{"formula": "CrHg2O4", "sg": "#15", "case": "in the unit cell of Hg2MoO4", "xc": "PBEsol", "mean electron effective mass [electron masses]": 0.60}
{"formula": "zinc-blende ZnS", "sg": "#216", "case": "under 1.5 GPa", "xc": "PBEsol", "calculated smallest direct gap [eV]": 2.166, "expt.": "ZnS (cubic, F-43m) at ambient pressure: band gap = 3.68 eV (298 K)"}
{"formula": "TaNbSb2", "sg": "Imm2", "case": "+1.6% biaxial strain in the (100) plane", "xc": "PBEsol", "volume [Å³ per atom]": 21}
{"formula": "monoclinic cobalt monogermanide", "case": "+2.4% (001) biaxial strain", "xc": "LDA", "lattice constant a [Å]": 11.71, "lattice constant b [Å]": 3.760, "lattice constant c [Å]": 4.756, "density [g/cm³]": 8.469, "mean distance to the nearest neighbour [Å]": 2.364, "shortest distance from Co to its first shell of neighbours [Å]": 2.359, "expt.": "CoGe (C2/m): a = 11.65, b = 3.807, c = 4.945 Å (on the paper's own axes); unstrained CoGe (Ni3Sn4 type, C2/m): density = 8.24 g/cm³ (pycnometric)"}
{"formula": "Al2CuNi2Ru", "sg": "#115", "case": "under 5 GPa", "xc": "PBEsol", "lattice constant a [Å]": 4.063, "lattice constant c [Å]": 5.187, "density [g/cm³]": 6.514, "mean distance to the nearest neighbour [Å]": 2.366, "shortest distance from Ni to its first shell of neighbours [Å]": 2.378, "longest distance from Ni to its first shell of neighbours [Å]": 2.878}
{"formula": "Cl6Cs2PbSn", "sg": "#123", "xc": "PBE", "hole mass (harmonic mean over directions) [m_e]": 0.164}
{"formula": "Ir2MgO4", "sg": "#227", "xc": "LDA", "remark": "doubtful", "hole mass (harmonic mean over directions) [m_e]": 6.766}
{"formula": "AlMoV", "sg": "#107", "xc": "PET-OMat-S (machine-learned potential)", "elastic constant C44 [GPa]": 65.25, "Poisson's ratio (Hill average)": 0.322, "longitudinal speed of sound in a polycrystal [km/s]": 6.235, "transverse speed of sound in a polycrystal [km/s]": 3.198, "elastic Debye temperature [K]": 432.9}
{"formula": "zirconium germanate", "sg": "#119", "xc": "PBEsol", "formation energy [eV per atom]": -2.5}
{"formula": "CaNi2B2O6", "sg": "I-42m", "xc": "PBE+U", "largest spin moment on one atom [μB]": 1.770}
{"formula": "ideal β-cristobalite germanium dioxide", "sg": "#227", "case": "in the unit cell of TiO2", "xc": "PBEsol", "remark": "without LO-TO splitting", "highest zone-center phonon frequency [cm⁻¹]": 830, "expt.": "unstrained GeO2 (rutile, P42/mnm): highest zone-centre phonon = 870 cm⁻¹ (single crystal, nonpolarized backscattering Raman)"}
{"formula": "cupric oxide", "sg": "#186", "xc": "PET-MAD-S 1.6 (machine-learned potential)", "volume [Å³ per atom]": 11, "expt.": "CuO (C2/c): volume = 10.13 Å³/atom (diffraction)"}
{"formula": "ordered W0.5Mo0.5Te2", "sg": "#8", "xc": "r2SCAN", "calculated band gap [eV]": 0.9}
{"formula": "V3Se4", "sg": "C2/m", "case": "spins alternating (010) planes", "xc": "LAK", "density of states within about 0.4 eV of the Fermi level [states/eV per atom]": 0.320, "largest spin moment on one atom [μB]": 1.874}
{"formula": "AsLi2MgO8PSr", "sg": "#143", "xc": "MACE-MPA-0 (machine-learned potential)", "bulk modulus [GPa]": 87}
{"formula": "ordered Sn0.5Si0.5O2", "sg": "#4", "case": "ε_[100] = +3.6%, uniaxial", "xc": "rigid-ion Morse (force field)", "remark": "doubtful: it relaxed to a cell whose proportions differ from the given one's by over 8%", "energy relative to the unstrained cell [meV/atom]": 2.012, "uniaxial stress, positive in tension [GPa]": 1.067}
{"formula": "TiWTe8", "sg": "P422", "xc": "PET-OMat-S (machine-learned potential)", "volume [Å³ per atom]": 29}
{"formula": "Fe3GaO6", "sg": "#146", "xc": "r²SCAN+rVV10", "remark": "doubtful: it includes the strain energy of another functional's geometry", "formation energy [eV per atom]": -1.8}
{"formula": "Al8Co2TaTi", "sg": "#44", "xc": "PET-OMat-S (machine-learned potential)", "bulk modulus [GPa]": 124}
{"formula": "Fe5Co3Pt2", "sg": "P4/mmm", "case": "-3% biaxial strain in the (001) plane", "xc": "PW91", "density of states within about 0.2 eV of the Fermi level [states/eV per atom]": 0.741, "spin polarisation near the Fermi level [%]": -55.07, "largest spin moment on one atom [μB]": 2.935}
{"formula": "NaLaHfSnO6", "sg": "I-4", "case": "-1.6% uniaxial strain along [110]", "xc": "PBEsol", "volume [Å³ per atom]": 13}
{"formula": "ordered TiTa0.5Nb0.5Se4", "sg": "#12", "xc": "LDA", "mean distance from the Ti site to its 6 nearest neighbours [Å]": 2.504}
{"formula": "ordered InP0.5As0.5", "sg": "#160", "xc": "MACE-MPA-0 (machine-learned potential)", "shear modulus (Hill average) [GPa]": 24.11, "Young's modulus (Hill average) [GPa]": 63.84, "energy relative to the P3m1 structure [meV/atom]": 4.63, "Poisson's ratio (Hill average)": 0.324, "Vickers hardness (empirical estimate) [GPa]": 3.641, "longitudinal speed of sound in a polycrystal [km/s]": 4.321}
{"formula": "ordered Ga0.5Al0.5N", "sg": "#26", "xc": "PBEsol", "density [g/cm³]": 4.745, "mean distance to the nearest neighbour [Å]": 1.905, "lattice constant a [Å]": 3.148, "lattice constant b [Å]": 5.441, "lattice constant c [Å]": 5.097, "mean distance from the Ga site to its 4 nearest neighbours [Å]": 1.949}